Within SevenNet-l3i5 (machine-learned potential), MgHfInC (P-6m2) (remark: without LO-TO splitting) is found to have a maximum zone-center phonon frequency (no LO-TO splitting) of 506 cm^-1.
cadmium(II) oxide (CdO) (Fm-3m) (at 6 GPa) was studied in TPSS (remark: without LO-TO splitting), where its maximum zone-center phonon frequency (no LO-TO splitting) equals 296 cm^-1. Measurements on CdO (rocksalt, Fm-3m) at ambient pressure find a highest zone-centre phonon of 262 cm⁻¹ (infrared measurements).
A two-dimensional (2D) nanosheet of tin(II) sulfide (SnS) (+3.2% uniaxial strain along a shortest lattice vector, other dimensions held) was studied in DFT (LDA) (remark: without LO-TO splitting), where its maximum zone-center phonon frequency (no LO-TO splitting) equals 303 cm^-1.
KInSTe (Pmm2) was studied in PET-OMAD-S (machine-learned potential) (remark: without LO-TO splitting), where its maximum zone-center phonon frequency (no LO-TO splitting) equals 273 cm^-1.
Within PET-OMAD-S (machine-learned potential), TlSrHg2 (Fm-3m) (on the lattice of NaSrHg2) (remark: without LO-TO splitting) is found to have a maximum zone-center phonon frequency (no LO-TO splitting) of 104 cm^-1.
Within SCAN, zinc-blende GaSb (F-43m) (remark: without LO-TO splitting) is found to have a maximum zone-center phonon frequency (no LO-TO splitting) of 206 cm^-1. As measured, it has a highest zone-centre phonon of 226 cm⁻¹ (by Raman scattering, on a bulk sample).
MgZnO2 (P4/mmm) (+1% uniaxial strain along [100]) was studied in rigid-ion Morse (force field) (remark: without LO-TO splitting), where its maximum zone-center phonon frequency (no LO-TO splitting) equals 661 cm^-1.
Within vdW-DF, PbSnTe2 (P4/mmm) (+0.75% uniaxial strain along [100]) (remark: without LO-TO splitting) is found to have a maximum zone-center phonon frequency (no LO-TO splitting) of 68 cm^-1. Measurements on unstrained Pb0.5Sn0.5Te (alloy, cubic rocksalt, Fm-3m) find a highest zone-centre phonon of 41.13 cm⁻¹ (300 K, inelastic neutron scattering).
Li2MgSn (P63/mmc) was studied in PET-MAD-S 1.6 (machine-learned potential) (remark: without LO-TO splitting), where its maximum zone-center phonon frequency (no LO-TO splitting) equals 361 cm^-1.
Hg6S5Se (P-3m1) was studied in MACE-MPA-0 (machine-learned potential) (remark: without LO-TO splitting), where its maximum zone-center phonon frequency (no LO-TO splitting) equals 209 cm^-1.
A two-dimensional (2D) nanosheet of WSeTe (+1.6% biaxial strain in its plane) was studied in Stillinger-Weber (force field) (remark: without LO-TO splitting), where its maximum zone-center phonon frequency (no LO-TO splitting) equals 343 cm^-1.
Within DFT-PBEsol, ordered InSb0.75P0.25 (P-43m) (remark: without LO-TO splitting) is found to have a maximum zone-center phonon frequency (no LO-TO splitting) of 274 cm^-1.
rutile germanium oxide (+2.4% biaxial strain in the (001) plane) was studied in rigid-ion Morse (force field) (remark: without LO-TO splitting), where its maximum zone-center phonon frequency (no LO-TO splitting) equals 930 cm^-1. In experiments on unstrained GeO2 (rutile, P42/mnm), the highest zone-centre phonon is 870 cm⁻¹ (single crystal, nonpolarized backscattering Raman).
Li2CdSiTe4 (I-4) was studied in DFT-PBE (remark: without LO-TO splitting), where its maximum zone-center phonon frequency (no LO-TO splitting) equals 341 cm^-1.
SrMgSe2 (R-3m) (+1.5% biaxial strain in the (0001) plane) was studied in PBEsol+D3 (remark: without LO-TO splitting), where its maximum zone-center phonon frequency (no LO-TO splitting) equals 255 cm^-1.
Within Stillinger-Weber (force field), sphalerite (zinc(II) sulfide) (+1.6% uniaxial strain along [001]) (remark: without LO-TO splitting) is found to have a maximum zone-center phonon frequency (no LO-TO splitting) of 472 cm^-1. In the lab, unstrained ZnS (F-43m) shows a highest zone-centre phonon of 278 cm⁻¹ (at 16 K, by Raman scattering).